{"formula": "Ga2AlAs3", "sg": "Pm", "xc": "PBEsol", "D_calc [g/cc]": 4.763, "average nearest-neighbor distance [Å]": 2.452, "a [Å]": 6.938, "lattice constant b [Å]": 4.006, "c [Å]": 9.812, "β (conventional cell) [°]": 90.00}
{"formula": "Na4IrO4", "sg": "I4/m", "case": "(001) surface, 4.8 Å film", "xc": "PBE", "CBM depth below vacuum [eV]": 2.8}
{"formula": "antifluorite Na2S", "sg": "Fm-3m", "case": "(111) surface, 11.3 Å film", "xc": "LAK", "ionization potential [eV]": 4.3}
{"formula": "SrBi2O6", "sg": "P-31m", "case": "N(O) center, substituted fraction x = 1/18", "experimental value": "undoped SrBi2O6 (P-31m): optical gap 1.93 eV (diffuse reflectance)", "xc": "PBE0@PBE", "calculated widest gap in the density of states around E_F [eV]": 2.943, "calculated HOMO-LUMO gap [eV]": 2.943, "net spin magnetic moment per cell [μB]": 1, "max. atomic spin moment m_s [μB]": 0.330}
{"formula": "TiSi2O6", "sg": "C2", "xc": "r²SCAN+rVV10", "calculated widest gap in the density of states around E_F [eV]": 4.741, "calculated HOMO-LUMO gap [eV]": 4.741}
{"formula": "rock-salt HfN", "sg": "Fm-3m", "case": "Nb substituting for Hf, 1 in 27", "xc": "PBEsol", "remark": "doubtful", "substitutional energy [eV]": 1.4}
{"formula": "TaMoS4", "sg": "Pm", "case": "two-dimensional crystal, thickness 1 layer", "xc": "LDA", "E_vac − E_F [eV]": 6.2}
{"formula": "PbSb2O6-type calcium metaantimonate", "sg": "P-31m", "experimental value": "band gap 3.6 eV (layered structure)", "xc": "PBE+D3(BJ)", "calculated E_gap [eV]": 2.9}
{"formula": "Sn3SiS8", "case": "sheet", "xc": "PBEsol", "a [Å]": 6.150, "lattice constant b [Å]": 7.114, "out-of-plane distance between the outermost atoms [Å]": 2.981}
{"formula": "Ta2NbC3", "sg": "P-3m1", "case": "(10-10) facet, 10.9 Å thin film", "xc": "PBEsol", "E_vac − E_F [eV]": 4.3}
{"formula": "MnP-type nickel germanide", "case": "(001) facet, 11.5 Å thin film", "xc": "PBEsol", "average nearest-neighbor distance [Å]": 2.329, "geometric slab thickness excluding atomic radii [Å]": 10.26, "shortest interatomic distance [Å]": 2.315}
{"formula": "wurtzite zinc(II) selenide", "experimental value": "ZnSe (F-43m): formation enthalpy -164 kJ/mol (experimental value from handbooks)", "xc": "PET-MAD-S 1.6 (machine-learned potential)", "formation energy per atom [eV atom⁻¹]": -0.9}
{"formula": "zinc-blende scandium mononitride", "case": "Mg(Sc) center, x_Mg = 6.25%", "xc": "PBEsol", "a [Å]": 4.835, "⟨d_NN⟩ (dopant site, 4-fold coordination) [Å]": 2.135, "volume change per atom [%]": -0.273}
{"formula": "aluminum (Al)", "case": "neutral Va(Al) center, supercell size: 27 atoms, reference: pure elements", "experimental value": "Al (Fm-3m): vacancy formation energy 15.2 kcal/mol", "xc": "r2SCAN", "remark": "doubtful", "formation energy E_f [eV]": 0.7}
{"formula": "CoFe", "case": "slab model of the (110) surface, roughly 8 Å in thickness, outermost Fe sites occupied by Al", "xc": "PBE", "electronic density of states near the Fermi level (within about 0.2 eV) [states/eV per atom]": 0.614, "spin polarisation near the Fermi level [%]": -7.61, "max. atomic spin moment m_s [μB]": 2.644}
{"formula": "willemite-II silicon nitride", "case": "Se(N) center, substituted fraction x = 1/16", "xc": "PBE", "a [Å]": 6.638, "⟨d_NN⟩ (dopant site, 3-fold coordination) [Å]": 2.257, "volume change per atom [%]": 6.097}
{"formula": "Ba2TiNbO6", "sg": "P4/mmm", "xc": "PBE", "formation energy per atom [eV atom⁻¹]": -3.0}
{"formula": "ZrTi2N2O", "sg": "I4mm", "case": "(110) facet, 4.4 Å thin film", "xc": "PBE", "E_vac − E_F [eV]": 2.4}
{"formula": "PtCuAl4", "sg": "I422", "xc": "PBEsol", "a [Å]": 6.096, "c [Å]": 4.946}
{"formula": "In2GaP3", "sg": "Imm2", "case": "(010) facet, 6.1 Å thin film", "xc": "HSE06@PBE", "CBM depth below vacuum [eV]": 4.2}
{"formula": "dihafnium sulfide (Hf2S)", "sg": "P6_3/mmc", "case": "(10-10) facet, 5.8 Å thin film", "xc": "PET-OMAD-S (machine-learned potential)", "γ_surf [J/m²]": 2.0}
{"formula": "Zr2NbC2N", "sg": "P-3m1", "case": "Ta substituting for Nb, 1 in 4", "xc": "LDA", "remark": "doubtful: it includes the strain energy of another functional's geometry", "substitutional energy [eV]": -0.2}
{"formula": "PdAuSn2", "sg": "P-3m1", "xc": "PBEsol", "average volume per atom [Å³/atom]": 21}
{"formula": "ScYO3", "sg": "R3c", "experimental value": "ScYO3 (perovskite, Pnma): density 4.931 g/cm³ (from unit-cell volume)", "xc": "LDA", "D_calc [g/cc]": 4.900, "average nearest-neighbor distance [Å]": 2.076, "a [Å]": 5.500, "c [Å]": 14.12, "mean nearest-neighbour (NN) distance of yttrium for a coordination number of 6 [Å]": 2.267}
{"formula": "CsRbTiF6", "sg": "P3m1", "xc": "HSE06", "calculated E_g (direct) [eV]": 7.142}
{"formula": "CdSnAs2", "sg": "R-3m", "case": "(11-20) surface, 4.0 Å film", "experimental value": "CdSnAs2 (I-42d): electron affinity 4.9 eV", "xc": "LDA", "CBM depth below vacuum [eV]": 4.2}
{"formula": "ZrSnSe4", "sg": "P2/m", "xc": "PBE+D3(BJ)", "average volume per atom [Å³/atom]": 25}
{"formula": "Sr3GaN3", "sg": "P6_3/m", "xc": "PBEsol", "formation energy per atom [eV atom⁻¹]": -0.8}
{"formula": "ε-tantalum mononitride", "sg": "P-62m", "case": "(10-10) facet, 7.4 Å thin film", "experimental value": "TaN (phase not stated): work function 4.3 eV (film, approximate, gate metal)", "xc": "r²SCAN+SOC", "E_vac − E_F [eV]": 4.5}
{"formula": "SnGeO4", "sg": "P2_1/c", "case": "(001) facet, 4.9 Å thin film", "xc": "HSE06@PBE", "CBM depth below vacuum [eV]": 6.2}
{"formula": "tantalum digermanide (TaGe2)", "case": "slab model of the (0001) surface, roughly 9 Å in thickness, outermost Ge sites occupied by Si", "xc": "r2SCAN", "electronic density of states near the Fermi level (within about 0.2 eV) [states/eV per atom]": 0.519}
{"formula": "tetragonal lanthanum oxychloride", "sg": "P4/nmm", "case": "(100) facet, 8.3 Å thin film", "xc": "PBE", "calculated E_gap [eV]": 4.2}